monoclinic Ga₃AlB₂P₆ (Cm, no. 8) | DFT-LDA | conduction-band effective mass 0.35 m_0
delta-TiH2 (Fm-3m), (110) surface, 4.6 Å film | GGA-PBEsol | work function 3.3 eV
orthorhombic Ag₅Cl₃IBr (Imm2, no. 44) | PET-OMAD-S (machine-learned potential) | bulk modulus B_0 50 GPa
orthorhombic HfTiO₄ (Pmc2₁, no. 26), neutral oxygen self-interstitial (Oᵢ), 24 atoms per supercell | HSEsol | calculated largest gap near E_F 4.393 eV | calculated occupied-unoccupied gap 4.393 eV [observed: HfTiO4 (orthorhombic, Pbcn): optical gap = 3.42 eV (film, annealed, indirect allowed transition, XPS Hf:Ti 0.38:0.62, optical absorption)]
rhombohedral AuInTe₂ (R3m, no. 160) | GGA-PBE | lowest ω_opt(Γ) (< 0 if imaginary) 25.17 1/cm
Sn (Fm-3m), (110) surface, 8.4 Å film | GGA-PBEsol | surface formation energy 0.5 J/m2 [observed: Sn (I41/amd): mean surface energy = 0.68 J/m² (at the melting point)]
α-VSO₅ (P4/n, no. 85), neutral hydrogen in an interstitial position (Hᵢ), 28 atoms per supercell | HSE | calculated occupied-unoccupied gap 2.663 eV | net spin magnetisation per cell 5 μB | maximum atom-resolved spin moment 1.853 μB
monoclinic Mo₂S₃Se (C2/m, no. 12), sheet, N = 2 layers | PBE+D3(BJ) | ionisation energy 5.0 eV
tetragonal GePb₂ (I4̄m2, no. 119), neutral germanium vacancy defect (VGe), supercell of 30 atoms, under lead-rich conditions | r²SCAN | defect formation energy 0.7 eV
(010) monoclinic Na₃ScCl₆ surface (P2₁/c, no. 14), 14.4 Å thin film | r²SCAN | electron affinity (EA) 3.6 eV
(010) monoclinic MoGeSi surface (P2₁/m, no. 11), 3.4 Å thin film | GGA-PBE | ⟨d_NN⟩ 2.471 angstrom | slab thickness d between the centres of the outermost atoms 1.966 angstrom | shortest interatomic distance d_min 2.379 angstrom
BiSeCl (Pnma), (001) surface, 7.5 Å film | HSE06@PBE | ionisation energy 6.4 eV
ZnTe, (10-10) film, thickness ≈ 11 Å | GGA-PBE | ionisation energy 5.1 eV
HfPtSe4 (P-3m1), Sn substituting for Pt, 1 in 4 | rev-vdW-DF2 (remark: doubtful: it includes the strain energy of another functional's geometry) | ΔE_sub -0.1 eV
TiO₂(B) | GGA-PBEsol | volume 12 Å³/atom [observed: TiO2 (P42/mnm): volume = 10.38 Å³/atom (diffraction)]
L21 VCo₂Sn, substitutional bismuth on the tin site (Bi_Sn), 1-in-8 replacement | r²SCAN | electronic DOS in a window of about ±0.4 eV centered on the Fermi energy 0.582 states/eV per atom | spin polarisation near the Fermi level 98.02 % | net spin magnetisation per cell 25 μB | maximum atom-resolved spin moment 1.202 μB
ZrO2 (P42/nmc), (100) surface, 9.1 Å film | HSE06@PBE | electron affinity (EA) 1.5 eV [observed: ZrO2 (phase not stated): electron affinity = 2.5 eV]
(112̄0) rhombohedral MnFePtNi surface (R3m, no. 160), 8.0 Å thin film | r²SCAN (remark: not the ground state) | work function 4.3 eV
rhombohedral GeSb₂Te₄ (R3m, no. 160), neutral germanium-on-antimony antisite defect (GeSb) (site 1 of 2), vs. pure elements, 28 atoms/cell | rev-vdW-DF2 | defect formation energy 0.0 eV
hexagonal H₂CdO₂, sheet, 1L | PBE+D3(BJ) | electron affinity (EA) 2.2 eV
SnC (R3m), neutral Cu interstitial, 32-atom cell, C-rich | GGA-PBEsol | defect formation energy 2.3 eV
HfZrTi2Ge4Si4 (C222) | DFT-LDA (remark: doubtful: it includes the strain energy of another functional's geometry) | formation energy -0.6 eV/atom
BaSrGa4Te8 (C2), neutral Te vacancy (site 2 of 4), 28-atom cell, from the pure elements | PET-OMat-S (machine-learned potential) | defect formation energy 1.7 eV
monoclinic ScAl₂InN₄ (Cm, no. 8) | GGA-PBE (remark: doubtful) | directionally averaged hole effective mass (harmonic mean) 0.686 m_0 | polycrystalline shear modulus in the Voigt-Reuss-Hill approximation 101.0 GPa | aggregate Young's modulus Y (VRH) 251.0 GPa | Poisson's ratio (Voigt–Reuss–Hill average) 0.243 | longitudinal sound velocity v_l (polycrystalline) 7.469 km/s | polycrystalline transverse sound velocity 4.351 km/s
trigonal Mg₅ZnO₆ (P31m, no. 157), neutral magnesium vacancy defect (VMg) (site 2 of 2), vs. pure elements, 36 atoms/cell | r²SCAN | defect formation energy 9.1 eV
(112̄0) trigonal In₃AlN₄ surface (P3m1, no. 156), 8.6 Å thin film | GGA-PBEsol | ⟨d_NN⟩ 2.011 angstrom | slab thickness d between the centres of the outermost atoms 7.211 angstrom | shortest interatomic distance d_min 1.799 angstrom
Mg2ZnO3 (P-3m1), (10-10) surface, 10.4 Å film | SCAN (remark: doubtful: it includes the strain energy of another functional's geometry) | surface formation energy 2.9 J/m2
(100) monoclinic CdSn₂O₃ surface (C2/m, no. 12), 4.6 Å thin film | GGA-PBE | surface formation energy 0.6 J/m2
hexagonal ZrMoS₄ (P6̄m2, no. 187), substitutional iodine on the sulfur site (IS) (next to 3 Zr), doped at 1 in 16, biaxially strained by -1.6% in the (0001) plane | PBE+D3(BJ) | unit cell dimension a 3.284 angstrom | length of lattice vector c 12.52 angstrom | ⟨d⟩ from the doped site to its 3 NNs 2.916 angstrom | relative change in volume per atom 3.567 %
rhombohedral Cd₃ZnTe₃S (R3m, no. 160) | PET-MAD-S 1.6+D3(BJ) (machine-learned potential) | volume 30 Å³/atom
NaNO2 (Imm2), (010) surface, 10.8 Å film | MACE-MPA-0+D3(BJ) (machine-learned potential) | surface formation energy 0.6 J/m2
(100) orthorhombic VOTe surface (Cmmm, no. 65), 9.6 Å thin film | GGA-PBE | surface formation energy 0.2 J/m2